Computed values

Within PBEsol+U, Mn2SeTe in #10 (under uniaxial strain of -3% in the [001] direction) is found to have a net magnetization of 0.00 μ_B/atom.
Mn2Co2OF6 in Fd-3m was studied in DFT-r2SCAN, where its net magnetization equals 1.46 μ_B/atom.
Within PBE+U, CuMnO2 in C2/m (+5.4% shear strain between [001] and [010]) (remark: not the ground state) is found to have a net magnetization of 1.00 μ_B/atom.
CaFe3Mn4O12 in #148 was studied in DFT-r2SCAN, where its net magnetization equals 0.00 μ_B/atom.
Within PW91, Mo4FeCoB4 in P4/m (+2% biaxial strain in the (110) plane, other dimensions held) is found to have a net magnetization of 0.20 μ_B/atom.
Co2NiMn in #139 (in the Co2NiAl lattice) was studied in DFT-PBEsol, where its net magnetization equals 1.18 μ_B/atom.
Within DFT-PBEsol, YFeO3 in P63/mmc (+1.5% biaxial strain in the (0001) plane) (remark: not the ground state) is found to have a net magnetization of 0.82 μ_B/atom.
Within DFT (LDA), TiAl3-type VPt3 is found to have a net magnetization of 0.00 μ_B/atom. When it is measured, the saturation moment per atom is 0.025 μB (4.2 K, high-field magnetization to 150 kOe).